According to DFT-PBEsol, Pb2SnTiO6 (space group P4/mmm) has a calculated VBM–CBM gap of 1.80 eV. According to GW (G0W0 from LDA), RbCl (space group Pm-3m) (-1% biaxial strain in the (110) plane) has a calculated VBM–CBM gap of 7.77 eV. In the lab, unstrained RbCl (NaCl type, Fm-3m) shows a band gap of 8.2 eV. At the DFT (r2SCAN) level, rock-salt TiN (space group Fm-3m, #225) (ε_[111] = +1%, uniaxial) shows a calculated VBM–CBM gap of 0.00 eV. Experimentally, unstrained TiN (rock-salt (B1), Fm-3m) has a band gap of 0 eV (a metal, no gap). At the WC level, NbTi4N5 (space group R-3m, #166) (ε_[0001] = +0.8%, uniaxial) shows a calculated VBM–CBM gap of 0.00 eV. According to hybrid DFT (HSE06), AlPS4 (space group I222, #23) has a calculated VBM–CBM gap of 3.49 eV. According to GW (G0W0 from PBE), MgZnSe2 (space group P3m1) has a calculated VBM–CBM gap of 2.86 eV. According to PBE+U, ordered Hf0.25Ti0.75O2 (space group Immm, #71) has a calculated VBM–CBM gap of 2.18 eV. According to HSEsol, ordered AlAs0.875Sb0.125 (space group Pm, #6) has a calculated VBM–CBM gap of 1.90 eV. According to DFT-PBE, ordered Zr2Ta0.5Nb0.5MoN4 (space group Fmm2, #42) has a calculated VBM–CBM gap of 0.00 eV. At the HSE06@PBE level, ordered In0.5Al1.5O3 (space group R3, #146) ((0001) plane strained biaxially by +2.4%, remaining dimensions unchanged) shows a calculated VBM–CBM gap of 4.97 eV. According to DFT-PBE, PtLa2Si6 (space group Amm2, #38) (ε_biax = -1.6% in the (001) plane) has a calculated VBM–CBM gap of 0.00 eV. At the DFT-PBE level, PtHfSi (space group Pnma, #62) (ε_[001] = +3%, uniaxial) shows a calculated VBM–CBM gap of 0.00 eV. At the DFT (LDA) level, Pt3Ni4 (space group Cm) (no spin) shows a calculated VBM–CBM gap of 0.00 eV. At the DFT (LDA) level, AlAg (space group Pmmn, #59) shows a calculated VBM–CBM gap of 0.00 eV. According to DFT (r2SCAN), M'-TaYO4 has a calculated VBM–CBM gap of 4.50 eV. When it is measured, the optical gap is 5.1 eV (at an unstated temperature, from absorption and luminescence, on a powder). According to DFT (LDA), ordered Si0.5Ge0.5 (space group Pmma, #51) (ε_[001] = -0.8%, uniaxial) has a calculated VBM–CBM gap of 0.26 eV. As measured, Si0.5Ge0.5 (alloy, amorphous) has an optical gap of 1.43 eV (film, hydrogenated a-Si,Ge:H, about 50 at.% Ge, magnetron sputtered, Tauc plot).